Co2(TeO3)F2 (Pnma): calculated and measured properties

Volume
- expt.: 12.46 Å³/atom (293 K, diffraction)
- calculated, r2SCAN+U: 12.59 Å³/atom